PBE+D3(BJ) run on AgH2N (P4_2/ncm, No. 138) finished: lowest zone-center optical phonon frequency (negative if imaginary) = -187.4 cm-1
r²SCAN run on ordered Cd0.5Hg0.25Zn0.25Te (P3m1, No. 156), ordered, space group P3m1, 40% unlike pairs finished: E − E(P3m1 order, 20% unlike pairs) = 0.982 meV atom⁻¹
HSE run on tungsten disulfide (P6_3/mmc, No. 194), +1.5% uniaxial deformation along [1-100] finished: computed energy gap = 1.38 eV; vs experiment: unstrained WS2 (2H, P63/mmc): band gap 1.35 eV
GGA-PBEsol run on Si5Sn (Imm2, No. 44), under biaxial strain of -1% in the (001) plane finished: strain energy = 2.085 meV atom⁻¹, average in-plane normal stress (+ tensile, − compressive) = -1.485 GPa
SevenNet-l3i5 (machine-learned potential) run on NbO8Ti3 (P2/m, No. 10), under biaxial strain of +3% in the (100) plane finished: atomic volume = 11.3 Å³/atom
MACE-MPA-0 (machine-learned potential) run on LaPTe3 (P21/m) (remark: doubtful: it relaxed to a cell whose proportions differ from the given one's by over 8%) finished: atomic volume = 29.9 Å³/atom
GGA-PBEsol run on NaH2AlCO5 (Imma, No. 74) finished: first-shell Na bond distance (max.) = 2.452 Å
r2SCAN+rVV10 run on B2NP (P-6m2, No. 187), at the lattice parameters of B2NAs finished: computed minimum direct band gap = 0.265 eV
GGA-PBEsol run on HfN2W (P-6m2, No. 187) finished: ΔEf = -1.10 eV per atom
Stillinger-Weber (force field) run on ordered Cd0.5Zn0.5Se (R3m, No. 160) finished: GH = 30.04 GPa, Young's modulus (Voigt–Reuss–Hill average) = 77.28 GPa, elastic stiffness constant C11 = 112.5 GPa, elastic stiffness constant C12 = 43.00 GPa, elastic stiffness constant C13 = 34.60 GPa, elastic stiffness constant C33 = 95.82 GPa
LDA run on Pb2S6SnTi (Fm-3m, No. 225) (remark: doubtful: it includes the strain energy of another functional's geometry) finished: ΔEf = -0.47 eV per atom
PBE+D2 run on ScB3N4 (P-6m2) finished: density of states within about 0.2 eV of the Fermi energy = 0.134 states/eV per atom
PET-OMat-S (machine-learned potential) run on titanium arsenide (F-43m, No. 216) finished: relative total energy (P63/mmc phase taken as zero) = 646.0 meV atom⁻¹
SevenNet-l3i5 (machine-learned potential) run on ordered In0.25Ga0.75N (P-4m2, No. 115), (001)-plane biaxial strain: +2.4%, cell clamped out of plane finished: strain energy = 15.35 meV atom⁻¹, average in-plane normal stress (+ tensile, − compressive) = 7.657 GPa
r²SCAN run on NbReS4, nanosheet finished: electron affinity = 4.48 eV
TPSS run on AlAs2B (P-6m2, No. 187) finished: computed energy gap = 0.00 eV